B2 ScIr [Pm-3m] was studied in first-order quasi-harmonic phonons in HSE06 (with r2SCAN's k-mesh correction), where its quasi-harmonic atomic volume at 300 K (HSE06) equals 16.58 Å3/atom and its HSE06 share of the thermal expansion from γ > 0 modes offset by γ < 0 modes at 300 K equals 0.00 %. As measured, ScIr (Pm-3m) has a volume of 16.48 Å³/atom (diffraction).